First-principles data

| compound | space group | case | measured | theory | theoretical largest E_g near the Fermi energy [eV] | theoretical E_LUMO − E_HOMO [eV] |
|---|---|---|---|---|---|---|
| Sb2SeTe2 | P1 | neutral Se interstitial, 30-atom cell | undoped Sb2SeTe2 (alloy, R-3m): band gap = 0.38 eV (4.2 K, infrared transmission) | DFT (PBE) | 0.218 | 0.218 |
| Se3TeW2 | P3m1, No. 156 | P_Te, 11.1% P doping | - | DFT-LDA | 0.697 | 0.000 |
| BiGe2SbTe5 | Cm, No. 8 | As_Te (site 4 of 5), 1 out of 20 | - | r2SCAN meta-GGA | 0.245 | 0.000 |
| K2NbO6Ta | P4/mmm, No. 123 | - | KTa0.5Nb0.5O3 (alloy): band gap = 3.6 eV | HSE03 | 2.737 | 2.737 |